DFT results

- β-Sn: LDA atomic volume 26.7 A^3/atom; vs observed: volume = 27.06 Å³/atom (298 K, diffraction)
- cubic barium zirconium oxide (Ba₆ZrO₈) [#225]: evGW@r²SCAN calculated direct band gap 4.274 eV